PBEsol gives the (100) surface of tetragonal InAl2As3 (No. 119) (thickness t = 4.1 Å) a surface energy per unit area of 0.60 J/m2.
PBE+D3 predicts that an iodine substitutional on sulfur (IS) (6-fold site) in a sheet of Sb2S3 (diantimony trisulfide) (biaxial strain ε∥ = -0.5%, I doping level 16.7%) (remark: doubtful) has a vacuum work function of 5.01 eV.
Stillinger-Weber (force field) gives tetragonal Zn4TeSeS2 (No. 111) a shear sound speed (polycrystalline) of 2.677 km/s and a Debye characteristic temperature from elastic data of 314.2 K.
PBE gives Y substituting for Zr (site 1 of 2) in HfZr3O8 (P-4m2) (16.7% Y) a calculated energy gap between occupied and unoccupied states of 0.000 eV.
LDA gives orthorhombic NbWO4 (No. 65) a mean atomic volume of 11.1 A^3/atom.
revPBE gives Sb substituting for Mo (site 2 of 2) in MoN (P63/mmc) (6.25% Sb) a density of states within about 0.4 eV of the Fermi energy of 0.436 states/eV per atom.
PBEsol gives the (100) surface of tetragonal HfZrSe4 (No. 119) (thickness t = 5.3 Å) a VBM depth below vacuum of 5.84 eV.
optB88-vdW predicts that the neutral oxygen vacancy (VO) in ZnO (zinc monoxide) (Zn-rich case, periodic cell with 36 atoms) (remark: doubtful: it includes the strain energy of another functional's geometry) has a ΔEf of 0.87 eV.
RPBE gives the (11-20) surface of Cd2AsCl (P3m1) (6.7 Å film) a calculated Eg (direct) of 1.109 eV.
PBEsol gives a neutral Fe vacancy (site 4 of 4) in Fe7Ni (Cmmm) (32-atom cell) a density of states within about 0.4 eV of the Fermi energy of 1.055 states/eV per atom, a spin polarization around the Fermi energy of -10.19 %, a net spin magnetic moment per cell of 67.23 μ_B and a maximum local spin moment of 2.502 μ_B.
PBEsol predicts that the (110) surface of Ga2AlAs3 (Cmc21) (11.8 Å film) has an E_vac − E_CBM of 3.91 eV.
Experimentally, SnO2 (Pbcn) has a band gap of 3.74 eV (film, optical transmission). PBEsol gives the (001) surface of scrutinyite-type tin(IV) oxide (thickness t = 7.9 Å) a calculated band gap Eg of 0.71 eV.
HSE06@PBE gives the (100) surface of orthorhombic Na2MgCl4 (No. 55) (thickness t = 13.7 Å) a calculated Eg (direct) of 5.252 eV.
PBE+rVV10L predicts that the (100) surface of orthorhombic La3Pb7 (No. 65) (thickness t = 9.5 Å) has a calculated band gap Eg of 0.00 eV.
HSE06 predicts that a nanosheet of monoclinic AuAsP2Se7 (No. 5) (2-layer-thick film) has a calculated band gap Eg of 0.61 eV.
r2SCAN+rVV10 predicts that a neutral Nb vacancy in NaLiTaNbO6 (R3) (40-atom cell) has a net spin magnetic moment per cell of 5 μ_B and a maximum local spin moment of 0.639 μ_B.